Computed values

- trigonal AgAlSe2 (silver aluminum selenide) (P3m1, no. 156), (0001) in-plane biaxial strain of -1%: hybrid DFT (HSE06) theoretical smallest direct gap 1.958 eV [measured: unstrained AgAlSe2 (I-42d): band gap = 2.55 eV]
- trigonal B6Sb5P (P31m, no. 157), strained +3% in shear between [11-20] and [0001]: hybrid DFT (HSE06) theoretical smallest direct gap 1.642 eV
- rhombohedral K2BaSrI6 (R3, no. 146), (0001) in-plane biaxial strain of -0.5%: r2SCAN0 theoretical smallest direct gap 6.123 eV
- GeBiTe2Se (C2): r2SCAN+rVV10 theoretical smallest direct gap 0.499 eV